Computed values

NiCu2Al (I4/mmm); DFT-HSE06; heat of formation: -0.26 eV per atom
SRO (Imma); AM05; magnetic moment per atom: 0.35 Bohr magnetons per atom; vs observed: SrRuO3 (perovskite): saturation moment per atom = 0.32 μB (approximate, ground state)
β-silicon nitride, uniaxially strained by -0.75% along [11-20]; DFT (LDA); volume per atom: 10.2 A^3/atom; vs observed: unstrained Si3N4 (P63/m): volume = 10.42 Å³/atom (diffraction)
Sn5Te (C2/m); DFT-r2SCAN; ρ: 7.230 g/cm³; average nearest-neighbor distance: 3.248 Å; lattice constant a: 11.83 Å; length of lattice vector b: 3.768 Å; cell length c: 7.839 Å; angle between the a and c axes of the conventional cell: 108.6 degrees
Cu2TlBSe4 (I-4); DFT-HSE06 (remark: doubtful: it includes the strain energy of another functional's geometry); ΔE_mix vs. I-42d CuBSe2 and I-42d CuTlSe2: 24.61 meV/atom
Sn2SiGe5 (Cm), +3% biaxial strain in the (001) plane; DFT-PBEsol; strain energy per atom: 15.52 meV/atom; average in-plane stress (σxx + σyy)/2 (tensile > 0): 3.192 GPa
LuNi2Si2 (I4/mmm), uniaxially strained by +1% along [100]; DFT-PBEsol (remark: without LO-TO splitting); top zone-centre optical mode: 437 cm⁻¹
HgAs2 (Fmmm); PET-MAD-S 1.6 (machine-learned potential) (remark: without LO-TO splitting); top zone-centre optical mode: 242 cm⁻¹
ZnCd5Se2Te4 (P3m1); AM05 (remark: doubtful: the gap is so narrow that the bands may be inverted); hole effective mass (harmonic mean over directions): 0.149 mₑ
Sc2Ru3In (Cmmm); rev-vdW-DF2; heat of formation: -0.35 eV per atom
V2Se (P4/nmm); rVV10 (remark: without LO-TO splitting); top zone-centre optical mode: 316 cm⁻¹
HfTaC2 (R-3m); MACE-MPA-0 (machine-learned potential); volume per atom: 11.7 A^3/atom
ordered TaMo0.5W1.5 (Cmmm); r2SCAN+D3(BJ)-ATM; volume per atom: 16.3 A^3/atom
Fe3Ge (Fm-3m), +2.4% [111] uniaxial strain, lateral dimensions fixed; DFT-PBEsol; density of electronic states g(E) within roughly 0.2 eV on either side of the Fermi level: 0.781 states/eV per atom; Fermi-surface average of vF: 2.767 10⁵ m/s; spin polarization around the Fermi energy: -20.20 %; largest single-site spin moment (m_max): 2.584 μ_B; strain energy per atom: 7.987 meV/atom; applied uniaxial stress (σ > 0 for tension): 8.902 GPa; vs observed: unstrained Fe3Ge (Pm-3m): ordered moment = 2.2 μB (for Fe, by magnetisation measurements)
Y2Sc2AlN5 (R3m), uniaxially strained by -2% along [1-100]; DFT-r2SCAN; calculated Eg^dir: 1.314 eV
Al3BN4 (P-43m); rev-vdW-DF2 (remark: without LO-TO splitting); top zone-centre optical mode: 759 cm⁻¹
Cs2Ga2Bi2O (C2/m); SevenNet-l3i5 (machine-learned potential); heat of formation: -0.69 eV per atom
cubic zinc telluride; RS-DDH; calculated Eg^dir: 2.031 eV; vs observed: band gap = 2.28 eV (298 K)
In3GaN2As2 (Cm), (010)-plane biaxial strain: -0.5%; DFT-PBEsol; lowest zone-centre optic mode frequency (negative when imaginary): 41.95 cm⁻¹
Li2YBiTe4 (P2/m); DFT-PBEsol (remark: doubtful); electron effective mass m*: 0.26 mₑ
Ni2In-type CaH2 (P63/mmc), started as P63/mmc; PBEsol+D3; volume per atom: 10.4 A^3/atom; vs observed: CaH2 (Pnma): volume = 12.25 Å³/atom (150 K, diffraction)
TaSe2H (R3m); SCAN+rVV10; calculated energy gap: 1.86 eV
ScPt2Si2 (I4/mmm); DFT-HSE06; density of electronic states g(E) within roughly 0.2 eV on either side of the Fermi level: 0.368 states/eV per atom
FeGa (Pm-3m); PET-OMat-S (machine-learned potential); shear modulus (VRH average): 56.18 GPa; E_Hill: 151.4 GPa; elastic constant C11: 199.7 GPa; elastic constant C12: 148.5 GPa; elastic constant C44: 94.34 GPa; VRH Poisson's ratio: 0.348